Computed values

## SnGeTe2, two-dimensional crystal, biaxial in-plane strain ε = +2%
HSE06 results
calculated direct band gap: 1.196 eV

## orthorhombic PbHgSeTe (Pmm2)
PBE results
lowest zone-centre optic mode frequency (negative when imaginary): 13.86 cm-1

## YScAlN3 (I4mm)
PBE results
average volume per atom: 12.0 A^3/atom

## cubic NiIn2 (Fm-3m)
PBEsol results
remark: without LO-TO splitting
top zone-centre optical mode: 182 cm-1

## monoclinic LiCoF4 (P2_1/c), +1% axial strain in the [010] direction
PBE results
first-shell F bond distance (max.): 2.040 angstrom
mean ε_trans: -0.322 %

## indium nitride (InN), -0.75% axial strain in the [1-100] direction
HSE06 results
calculated band-gap energy: 0.49 eV
experimental value: unstrained InN (P63mc): band gap 0.69 eV

## AgBr (Fm-3m), on the lattice of AgCl
GW (G0W0 from PBE) results
calculated band-gap energy: 1.72 eV
experimental value: unstrained AgBr (Fm-3m): band gap 2.68 eV

## ReSSe, two-dimensional crystal, same cell size and shape as WSSe
r2SCAN results
remark: doubtful
work function φ: 3.94 eV

## rhombohedral lanthanum ferrite
PET-OMat-S (machine-learned potential) results
average volume per atom: 12.5 A^3/atom
experimental value: LaFeO3 (Pnma): volume 12.14 Å³/atom (275 K, diffraction)

## cubic ZrO2 (Fm-3m), at 5 GPa
mBJ results
directionally averaged hole effective mass (harmonic mean): 0.707 mₑ

## TiSSe, two-dimensional crystal, uniaxially strained in-plane by +1.2%, normal to a shortest lattice vector
GFN1-xTB (tight binding) results
strain energy: 0.568 meV per atom
in-plane uniaxial stress (+ tensile, − compressive): 0.486 N/m

## SrEu2Rh8B6 (Fmmm)
PBE+U results
largest atomic spin magnetic moment: 6.710 μB

## cubic tellurium (Te) (Pm-3m), relaxed from C2/m
LDA results
calculated band-gap energy: 0.00 eV
experimental value: Te (trigonal, P3121): band gap 0.32 eV (quoted from earlier literature)

## tetragonal Mg2CdZnS4 (P4mm)
RPBE+D3+U results
average volume per atom: 18.1 A^3/atom

## monoclinic Si2GeN4 (P2_1/m), ε_biax = -2.4% in the (100) plane
PBEsol results
first-shell Si bond distance (max.): 1.734 angstrom
strain perpendicular to the (100) plane: 1.845 %

## TaMoC2 (P4/mmm), on the lattice of TaNbC2
PBEsol results
lowest zone-centre optic mode frequency (negative when imaginary): 136.1 cm-1